First-principles data

Q: What does SevenNet-0 (machine-learned potential) give for ZnSeO3 (Pnma)?
A: The average volume per atom is 12 Å³/atom.
In experiments on ZnSeO3 (Pbca), the volume is 13.40 Å³/atom (diffraction).